Computed values

| crystal | symmetry | system | functional | remark | result | observed |
|---|---|---|---|---|---|---|
| MgTl₂SiTeSe₃ | Cm | - | DFT (PBEsol) | - | volume per atom 27 Å^3/atom | - |
| CaW₂O₆ | P3̄1m | - | PET-OMAD-S (machine-learned potential) | - | volume per atom 13 Å^3/atom | - |
| MgGeO3 | Pbca | - | r²SCAN+D3(BJ)-ATM | - | volume per atom 11 Å^3/atom | MgGeO3 (C2/c): volume 10.88 Å³/atom (293 K, diffraction) |
| BaAg2SnSe4 | I-42m | - | DFT (PBEsol) | - | E_f -0.7 eV per atom | - |
| Zr₂HgAl | Cmmm | - | BEEF-vdW | - | volume per atom 21 Å^3/atom | - |
| CdPbAs₂ | I4̄2d | - | optB88-vdW | - | volume per atom 31 Å^3/atom | - |
| AgGaS2 | P-4m2 | - | HSE06 hybrid DFT | - | volume per atom 22 Å^3/atom | AgGaS2 (I-42d): volume 21.30 Å³/atom (diffraction) |
| MgHf₂N | R3̄m | initially C2/m | MGGAC | - | computed band gap 0.0 eV | - |
| In₃Al₂As₂Sb₃ | Cm | +2% biaxial strain parallel to (001), zero out-of-plane strain | HSE06 hybrid DFT | - | average nearest-neighbor distance ⟨dNN⟩ 2.642 Å; shortest center-to-vertex distance in the As coordination polyhedron 2.520 Å; longest As bond length in the first coordination shell 2.704 Å | - |
| vanadium disilicide | I4/mmm | same cell size and shape as VGe₂ | r2SCAN meta-GGA | - | density of states within about 0.2 eV of the Fermi energy 0.440 states/eV per atom; average Fermi velocity 4.908 10⁵ m/s; shear modulus (VRH average) 98.07 GPa; E_VRH 215.0 GPa; second-order elastic constant C11 157.7 GPa; second-order elastic constant C12 79.35 GPa | unstrained VSi2 (P6222): shear modulus 142 GPa, Young's modulus 331 GPa |
| NbPt₅Pd₂ | I4/mmm | - | DFT-LDA | - | computed band gap 0.0 eV | - |
| BaLi₄Sb₂ | R3̄m | +2.25% shear, axes [0001] and [112̄0] | HSE03 | - | computed Eg^dir 1.505 eV; median energy of optical transitions 3.717 eV | - |
| MgRhCo2C | P4/mmm | - | r2SCAN meta-GGA | doubtful | E_f -0.1 eV per atom | - |
| Au₃Cu | I4/mmm | - | r2SCAN meta-GGA | - | volume per atom 16 Å^3/atom | Au3Cu (Pm-3m): volume 15.58 Å³/atom (diffraction) |
| ruthenium disulphide | Pnnm | - | r2SCAN meta-GGA | - | computed Eg^dir 1.682 eV | RuS2 (Pa-3): smallest direct gap 1.85 eV |
| Cs₄RbCuO₂Se | P4/mmm | - | DFT (PBEsol) | - | computed Eg^dir 0.786 eV | - |
| HfO2 | P3121 | - | HSEsol | - | computed band gap 6.0 eV | HfO2 (phase not stated): band gap 5.5 eV (bulk) |
| Al₂Zr₂TeSe | P4mm | +2% biaxial strain parallel to (110), zero out-of-plane strain | DFT (PBEsol) | - | reflectance R at λ = 589 nm 58.13 %; RI at 589 nm 2.744; Im(ñ) at 589 nm 3.493; RI at 193 nm 1.007; Im(ñ) at 193 nm 2.420 | - |
| Pb₂STe | R3m | ordered, space group R3m, 38% unlike pairs | DFT-LDA | doubtful: it includes the strain energy of another functional's geometry | E_f -0.5 eV per atom | - |
| RbTiBr₃ | P6₃/mmc | -2.4% isotropic strain within the (112̄0) plane | DFT (PBEsol) | - | lattice constant a 7.469 Å; c-axis length 5.637 Å; density ρ 4.449 g/cm³; average nearest-neighbor distance ⟨dNN⟩ 2.798 Å; shortest center-to-vertex distance in the Rb coordination polyhedron 3.509 Å; longest Rb bond length in the first coordination shell 3.866 Å | unstrained RbTiBr3 (P63/mmc): a = 7.527, c = 6.316 Å (experimental cell quoted from ICSD 154257) |
| Pt2S3Te | P-1 | - | HSE06+D3(BJ) | - | computed band gap 0.5 eV | - |
| CaNa2Se2 | P-3m1 | on the lattice of CaAg2Se2 | HSE06 hybrid DFT | - | me* 0.24 mₑ | - |
| Y₂PdAg | Fm3̄m | same cell size and shape as Sc₂PdAg | r2SCAN meta-GGA | - | computed band gap 0.0 eV | - |
| KFeO₃ | Pm3̄m | collinear up-up-down state | mBEEF | - | density of states within about 0.4 eV of the Fermi energy 0.484 states/eV per atom; spin polarization near EF -34.13 %; max. atomic spin moment ms 2.963 Bohr magnetons; energy difference E − E(ferromagnetic start) 276.4 meV per Fe atom | - |
| Te4As3PSe2 | Cm | - | r²SCAN-L | doubtful: it includes the strain energy of another functional's geometry | E_f 0.0 eV per atom | - |
| Fr₃NaBrCl₃ | Amm2 | - | PET-MAD-S 1.6 (machine-learned potential) | - | volume per atom 40 Å^3/atom | - |
| TiCo₂CuAl₂ | Amm2 | - | r2SCAN meta-GGA | - | E_f -0.4 eV per atom | - |
| SnCd4Se4Te | R3m | +2.4% biaxial strain in the (0001) plane, other dimensions held | r2SCAN meta-GGA | - | density of states within about 0.2 eV of the Fermi energy 0.126 states/eV per atom; strain energy per atom 11.04 meV per atom; ⟨σ∥⟩ (tension positive) 3.075 GPa | - |
| SrZn₃Ga | I4mm | +0.75% isotropic strain within the (110) plane | WC | - | volume per atom 19 Å^3/atom | - |
| Mn₃N | P6̄m2 | - | DFT (PBEsol) | - | volume per atom 9 Å^3/atom | - |
| RbBrI₆ | C2/m | same cell size and shape as CsBrI₆ | DD-RSH-CAM | doubtful | median energy of optical transitions 4.419 eV | - |
| Sr₂MnO₃ | C2/c | -1% isotropic strain within the (001) plane | r2SCAN meta-GGA | not the ground state | me* 0.75 mₑ | - |